As₄S₄·2H₂O in P1 / r²SCAN+D4 / V/N: 19.5 Å³/atom
aluminum(III) oxide in Pna2₁ / DFT-HSE06 / V/N: 8.9 Å³/atom [observed: volume = 9.03 Å³/atom (diffraction)]
Na2Mn2O(AsO4)2 in Cm / r²SCAN+U / V/N: 14.9 Å³/atom
V₇S₈ (vanadium sulfide) in P3̄m1, treated as non-magnetic / DFT-PBE / V/N: 14.1 Å³/atom
Sr₂CoRhO₆ (strontium cobalt rhodium oxide) in C2/m / r²SCAN+U / V/N: 11.9 Å³/atom
Gd₃C₂F in P3̄m1 / DFT-r2SCAN / V/N: 17.3 Å³/atom
CsCo₂F₇ (cesium cobalt fluoride) in P2/c / r²SCAN+U / V/N: 14.8 Å³/atom
RbSrTiNbO₆ in Pmn2₁ / DFT-r2SCAN / V/N: 12.8 Å³/atom